DFT results

Crystal, Symmetry, Case, Functional, Remark, Maximum zone-center phonon frequency (no LO-TO splitting) [1/cm], experiment
cubic Lu1 Y1, "Pm-3m, cubic", -, SevenNet-l3i5 (machine-learned potential), without LO-TO splitting, 103, -
monoclinic Ag4 Cl5 Na1, "C2/m, monoclinic", -, GFN1-xTB (tight binding), without LO-TO splitting, 220, -
orthorhombic Ti1 W1, "Cmmm, orthorhombic", +3% uniaxial strain along [010], GGA-PBEsol, without LO-TO splitting, 237, -
trigonal Ge3 Sb4, "P31c, trigonal", -, r²SCAN, without LO-TO splitting, 215, -
tetragonal Ru5 Ta3 W2, "P4/mmm, tetragonal", -, MACE-MPA-0 (machine-learned potential), without LO-TO splitting, 157, -
TiRu, Pm-3m, on the lattice of TiCo, BLYP, without LO-TO splitting, 251, -
tetragonal O6 Pb1 Sr2 Zr1, "P4/mmm, tetragonal", -, GGA-PBE, without LO-TO splitting, 743, -
tetragonal N3 Sc2 Y1, "I4/mmm, tetragonal", +2.4% biaxial strain in the (001) plane, r²SCAN, without LO-TO splitting, 612, -
wurtzite InN, P63mc, -, GGA-PBEsol, without LO-TO splitting, 562, "InN (F-43m): highest zone-centre phonon 457 cm⁻¹ (film, Raman scattering)"
trigonal Al6 As3 P2 Sb1, "P3m1, trigonal", -, PET-OMat-S (machine-learned potential), without LO-TO splitting, 322, -
RhPtCu2, P4/mmm, -, GGA-PBEsol, without LO-TO splitting, 242, -
orthorhombic Nb1 O5 Ta1, "Pmc21, orthorhombic", +2.4% biaxial strain in the (010) plane, GGA-PBEsol, without LO-TO splitting, 991, -
hcp Ru, P63/mmc, -3% biaxial strain in the (10-10) plane, GGA-PBE, without LO-TO splitting, 301, -
hexagonal Ac1 N1, "P63mc, hexagonal", -0.75% biaxial strain in the (0001) plane, r²SCAN, without LO-TO splitting, 401, -
trigonal Cd3 S5 Se1 Zn3, "P3m1, trigonal", -, Stillinger-Weber (force field), without LO-TO splitting, 447, -
InScSTe2, -, "sheet, -1% biaxial strain in its plane", LDA, without LO-TO splitting, 290, -
1T-HfS2, "P-3m1, trigonal", +3% biaxial strain in the (0001) plane, PBE+D3(BJ), without LO-TO splitting, 317, unstrained HfS2 (P-3m1): highest zone-centre phonon 338 cm⁻¹ (Raman at room temperature)
fluorite-type CoSi2, Fm-3m, +2% biaxial strain in the (001) plane, GFN1-xTB (tight binding), without LO-TO splitting, 339, -
potarite (PdHg), P4/mmm, +4.5% biaxial strain in the (001) plane, r²SCAN, without LO-TO splitting, 146, -
LaCu2, P6/mmm, -, MACE-MPA-0 (machine-learned potential), without LO-TO splitting, 171, -
Zr4CP4, I4/mmm, +0.75% biaxial strain in the (001) plane, SevenNet-0 (machine-learned potential), without LO-TO splitting, 365, -
trigonal Cd1 S1 Se2 Zn2, "P3m1, trigonal", -, GGA-PBEsol, without LO-TO splitting, 310, -
trigonal Fe3 Ni2 Pt1, "P3m1, trigonal", -, EAM (force field), without LO-TO splitting, 299, -
trigonal Ge1 Si5, "P3m1, trigonal", -, PET-OMAD-S (machine-learned potential), without LO-TO splitting, 495, -